First-principles data

compound & symmetry & case & functional & remark & result & measured \\
\hline
O7 Sb2 Sn2 & #12 & - & r2SCAN & - & mean distance from the Sb site to its 4 nearest neighbours 2.008 Å & - \\
Er1 Rb1 S2 & #166 & - & AK13 & - & magnetic moment 0.8 μB/atom & - \\
calcite-type InBO3 & R-3c & +2% uniaxial strain along [1-100] & r2SCAN & - & electron effective mass 0.44 m_e & - \\
θ-Al$_{2}$Cu & #140 & -0.75% strain applied along the [100] axis & EAM (force field) & - & volume 15 Å³/atom & unstrained Al2Cu (I4/mcm): volume = 14.96 Å³/atom (diffraction) \\
Pb4 Se2 Sn1 Te3 & #44 & +3% isotropic strain within the (010) plane & r2SCAN & - & electron effective mass 0.17 m_e & - \\
Ga2Al4P5As & Cm & +1% biaxial strain in the (001) plane & PET-OMAD-S+D3(BJ) (machine-learned potential) & - & energy relative to the unstrained cell 1.688 meV/atom; mean in-plane stress, positive in tension 1.346 GPa & - \\
tantalum pentoxide & #12 & -0.75% isotropic strain within the (010) plane & HSE06 & - & theoretical band gap 4.7 eV & unstrained Ta2O5 (phase not stated): band gap = 4.0 eV \\
inverse spinel iron(II,III) oxide & - & +3% shear deformation between [110] and [001] & HSE06 & - & largest spin moment on one atom 4.124 μB & unstrained Fe3O4 (Fd-3m): ordered moment = 3.7 μB (powder, for Fe, 298 K, B (octahedral) site, room temperature uncertain) \\
Pt1 W8 & #139 & - & PET-MAD-S 1.6 (machine-learned potential) & - & bulk modulus 255 GPa & - \\
Al3 Ga5 S1 Se7 & #156 & at 1 GPa & HSE06+D3 & - & theoretical smallest direct gap 1.810 eV; hole mass (harmonic mean over directions) 0.533 m_e & - \\
Co2 Ga3 Mn1 & #123 & - & rVV10 & doubtful: it includes the strain energy of another functional's geometry & formation energy -0.2 eV/atom & - \\
WAu4 & I4/m & -1% uniaxial strain along [100] & r2SCAN & - & energy relative to the unstrained cell 0.339 meV/atom; uniaxial stress, positive in tension -0.587 GPa & - \\
Pt2RhAl3 & P4/mmm & - & PBEsol & - & elastic constant C33 219.7 GPa; elastic constant C44 93.22 GPa; Poisson's ratio (Hill average) 0.397; longitudinal speed of sound in a polycrystal 4.841 km/s; transverse speed of sound in a polycrystal 2.005 km/s; elastic Debye temperature 280.6 K & - \\
Cr1 Fe3 Zr4 & #123 & fixed Ti$_{4}$CrFe$_{3}$ cell & PBEsol+DMFT & - & largest lasting moment of a d shell in the paramagnet 0.535 μB; largest instantaneous moment of a d shell 1.960 μB; mass enhancement of the quasiparticles 1.337 & - \\
NbFeNi & Pma2 & - & MACE-MPA-0 (machine-learned potential) & - & shear modulus (Hill average) 65.83 GPa; Young's modulus (Hill average) 175.3 GPa; Poisson's ratio (Hill average) 0.331; longitudinal speed of sound in a polycrystal 5.485 km/s; transverse speed of sound in a polycrystal 2.756 km/s; elastic Debye temperature 388.9 K & - \\
C10H22MgN4O16P4 & P-1 & at 2 GPa & rVV10 & - & volume 9 Å³/atom & C10H22MgN4O16P4 (P-1) at ambient pressure: volume = 9.42 Å³/atom (294 K, diffraction) \\